When tetragonal BaCuFeO5Y (P4mm) is calculated with DFT (PBEsol) (remark: not the ground state; without LO-TO splitting), the highest zone-center phonon frequency is 588 cm-1. As measured, BaCuFeO5Y (alloy, P4/mmm) has a highest zone-centre phonon of 675 cm⁻¹ (300 K, Raman).
We ran r2SCAN meta-GGA on tetragonal AlGaIn2Sb4 (I-4) (remark: without LO-TO splitting) and found that its highest zone-center phonon frequency is 308 cm-1.